Computed values

Formula & Space group & Case & experimental value & Theory & Remark & Magnetic moment [μB per atom] \\
\hline
PbMnAs2 & R3m & at 4 GPa & - & PBEsol & - & 0.88 \\
VTaO$_{4}$ & P$\bar{4}$m2 & - & - & PBE & - & 0.33 \\
Sr$_{3}$CaMn$_{2}$O$_{6}$ & Cm & - & - & PBE+U & - & 0.67 \\
Cu$_{2}$ZnSiO$_{4}$ & P$\bar{3}$m1 & - & - & PBE & - & 0.00 \\
SrCr$_{2}$P$_{2}$O$_{10}$ & Fddd & - & - & PBE+U & - & 0.27 \\
RhCo & R-3m & - & - & PBEsol & - & 1.14 \\
CsCrP$_{2}$Se$_{7}$ & C2 & +0.5% strain applied along the [100] axis & - & PBE0 & - & 0.27 \\
H$_{2}$FeO$_{2}$ & - & 2D sheet, biaxially strained in plane by +1% & - & r²SCAN+rVV10 & - & 0.80 \\
Fe$_{3}$Si & Fm$\bar{3}$m & - & saturation moment per atom = 1.27 μB (D0_3, 6.5 K, bulk, prepared at 800 C) & r²SCAN & - & 1.65 \\
NdCrO$_{3}$ & Pm$\bar{3}$m & - & - & WC & not the ground state & 1.20 \\
MnCo$_{3}$ & Pm$\bar{3}$m & at the lattice parameters of MnZn$_{3}$ & unstrained Co0.75Mn0.25 (alloy, Fm-3m): saturation moment per atom = 0.5 μB (magnetisation) & PBEsol & - & 2.11 \\
BiVS4 & P-6m2 & +1.6% uniaxial strain along [11-20] & - & PBE+D3(BJ) & - & 0.14 \\
MnFeCo2Ni4 & Pmm2 & - & - & PBE & - & 1.28 \\
CdMnSeTe & R3m & +2% [0001] uniaxial strain, lateral dimensions fixed & - & SCAN & not the ground state & 1.25 \\
AgCrSeTe & R3m & +3% biaxial strain in (0001), no Poisson relaxation & - & optB88-vdW & - & 0.75 \\
CdMn$_{2}$ZnSe$_{4}$ & Pm & - & - & PBEsol & not the ground state & 1.25 \\
CrCoBr$_{4}$ & Cmmm & pressurized to 6 GPa & - & PBE & - & 0.17 \\
Li$_{3}$Ti$_{2}$VO$_{6}$ & C2/m & - & - & PBE+U & - & 0.00 \\
FeCo$_{3}$ & Pm$\bar{3}$m & - & - & optB88-vdW & - & 1.80 \\
corundum-type V$_{2}$O$_{3}$ & - & - & - & PBE+D2 & - & 0.47 \\
V$_{3}$RuPd$_{2}$As$_{3}$ & Cm & - & - & PBE & - & 0.32 \\
Na$_{2}$Mn$_{2}$PAs & P4mm & - & - & MS2 & - & 0.00 \\
GdLaRu4Si4 & Cmmm & +1% biaxial strain in the (010) plane & - & PBEsol & - & 0.71 \\
KScRu$_{2}$O$_{6}$ & Amm2 & - & - & r²SCAN & - & 0.40 \\
MnZrPTe$_{2}$ & - & 2D sheet & - & PBEsol & - & 0.33 \\
Co$_{2}$PdNi$_{2}$ & R$\bar{3}$m & +2% biaxial strain in (0001), no Poisson relaxation & - & PBEsol & - & 1.03 \\
MgMnGe & P4/nmm & - & - & LAK & - & 1.10 \\
SrPbCrNbO$_{6}$ & F$\bar{4}$3m & - & - & r²SCAN & - & 0.30 \\
B2 CoFe & - & - & saturation moment per atom = 2.35 μB (CuZn type, 0 K, ordered state) & PBEsol & - & 2.26 \\
MnCu$_{3}$ & Cmmm & +1.5% strain applied along the [010] axis & - & PBEsol & not the ground state & 0.89 \\
MnPt$_{3}$ & Pm$\bar{3}$m & at the lattice parameters of MnNi$_{3}$ & unstrained MnPt3 (Cu3Au type, Pm-3m): saturation moment per atom = 1.01 μB (0 K, ordered state) & vdW-DF-cx & - & 0.93 \\
SrMn$_{2}$As$_{2}$ & P$\bar{3}$m1 & under biaxial strain of +0.8% in the (0001) plane & - & BLYP & - & 0.00 \\